First-principles data

1. Tl6NbAsSe8 (space group P-43m): LAK calculated E_g 1.4 eV
2. GeSi5N8 (space group I-4), neutral V_N defect (next to 1 Ge and 2 Si), 28-atom cell: HSE06@PBE calculated maximum gap around the Fermi energy 1.726 eV, calculated occupied-unoccupied gap 1.021 eV, total spin moment per cell 0.999 μB, maximum site-projected spin moment 0.164 μB
3. Ge2SSe (space group P21/m), free-standing 2D crystal, 3 layers: LAK E_vac − E_CBM 3.4 eV
4. tellurium-I, (10-11)-oriented surface, 12.8 Å film: GGA-PBE (remark: doubtful: it includes the strain energy of another functional's geometry) surface energy σ 0.2 J/m²
5. CuRu3 (space group Pm-3m): PET-OMat-S (machine-learned potential) arithmetic mean of the Voigt and Reuss shear moduli 91.08 GPa, Young's modulus (Voigt–Reuss–Hill average) 243.2 GPa, highest Γ-point phonon frequency of the simulation cell 211.8 cm⁻¹, enthalpy of mixing ΔH_mix with respect to pure Fm-3m copper and Fm-3m ruthenium 273.6 meV atom⁻¹, ν (Hill average) 0.335, longitudinal sound speed in the polycrystalline material 5.703 km s⁻¹
6. WMoN2 (space group P3m1), neutral V_Mo defect, 36-atom cell, from the pure elements: GGA-PBEsol energy of formation 2.0 eV
7. rock-salt ZrN (space group Fm-3m), B substituting for N, 1 in 27: GGA-PBEsol substitutional energy 2.8 eV
8. SrAlSi (space group P-6m2), (11-20) surface, 4.2 Å film: r²SCAN (remark: doubtful) D(E) averaged from about 0.2 eV below to about 0.2 eV above E_F 1.094 states/eV per atom
9. CrB-type vanadium monoboride, (001)-oriented surface, 8.9 Å film: GGA-PBE surface energy σ 3.9 J/m²
10. PtS2 (platinum disulfide) (space group P-3m1), free-standing 2D crystal, 2 layers: LDA (VWN) m_h* (harmonic average over directions) 0.465 m0
11. CdZn2SSe2 (space group Cm), (010) surface, 6.1 Å film: GGA-PBE ionisation energy 5.8 eV
12. rhombohedral LAO (space group R-3c): WC formation energy from the elements -3.5 eV atom⁻¹ [experiment: formation enthalpy = -3588 kJ/mol for La2Al2O6 (298 K)]
13. InGaS2 (space group P-3m1), free-standing 2D crystal, 3 layers: PBE+D3 (remark: doubtful) ionisation energy 5.7 eV
14. SnSiGe (space group Cm): GGA-PBE volume 26 Å3/atom
15. AsSbCl3I3 (space group P3), free-standing 2D crystal, 2 layers: PBE+D3(BJ) calculated direct band gap 2.043 eV
16. GeSi2N4 (space group Pm): LDA (remark: doubtful: it includes the strain energy of another functional's geometry) formation energy from the elements -1.0 eV atom⁻¹
17. Mn3IrN (space group Pm-3m), Pb_Ir defect, 25% Pb: GGA-PBEsol (remark: doubtful) cell parameter a 3.752 Å, mean distance between the dopant and its 12 nearest neighbours 2.792 Å, relative change in volume per atom 3.223 %
18. C15 ZrMo2 (space group Fd-3m): GGA-PBEsol cell parameter a 7.533 Å [experiment: a = 7.58 Å]
19. Si3C (space group P-4m2), neutral C vacancy, 32-atom cell, C-rich: r²SCAN energy of formation 1.7 eV
20. inverse Heusler Mn2RuSi, (110)-oriented surface, 8.1 Å film: MACE-MPA-0 (machine-learned potential) surface energy σ 2.0 J/m²
21. YB4 (yttrium tetraboride) (space group P4/mbm), (100)-oriented surface, 10.6 Å film: r²SCAN WF 3.7 eV [experiment: YB4 (phase not stated): work function = 3.2 eV (1530 to 1890 K, Richardson value, powder cathode on Ta after conditioning, thermionic emission)]
22. InSb (indium antimonide) (space group Pmmn), (010)-oriented surface, 6.1 Å film: WC D(E) averaged from about 0.2 eV below to about 0.2 eV above E_F 0.703 states/eV per atom
23. Co2Al (space group P-3m1), (11-20)-oriented surface, 4.0 Å film: r²SCAN calculated E_g 0.0 eV
24. MnP-type NiSi (space group Pnma), neutral Si-on-Ni antisite, 32-atom cell, Ni-rich: GGA-PBE energy of formation 3.8 eV
25. TiSb2 (space group I4/mcm), Ge substituting for Sb, 1 in 16: GGA-PBEsol D(E) averaged from about 0.4 eV below to about 0.4 eV above E_F 0.417 states/eV per atom
26. InAlP2 (space group P3m1), (11-20)-oriented surface, 18.0 Å film: HSE06@PBE E_vac − E_CBM 3.7 eV
27. TaW (space group Cmme): r²SCAN D(E) averaged from about 0.2 eV below to about 0.2 eV above E_F 0.687 states/eV per atom, average v_F 5.995 10⁵ m/s
28. TaNbAsP (space group Imm2), (010)-oriented surface, 5.1 Å film: GGA-PBE WF 4.4 eV
29. Bi2NbVO8 (space group I-4m2): B3LYP calculated E_g 4.1 eV
30. CdZnSe2 (space group R3m): r²SCAN (remark: doubtful: it includes the strain energy of another functional's geometry) formation energy from the elements -0.8 eV atom⁻¹
31. rhombohedral perovskite lanthanum gallate: MACE-MPA-0 (machine-learned potential) volume 12 Å3/atom [experiment: volume = 11.91 Å³/atom (diffraction)]
32. Ti2TaAl5 (space group P4/mmm), neutral Ta vacancy, 32-atom cell, from the pure elements: GGA-PBE (remark: doubtful: it includes the strain energy of another functional's geometry) energy of formation 1.4 eV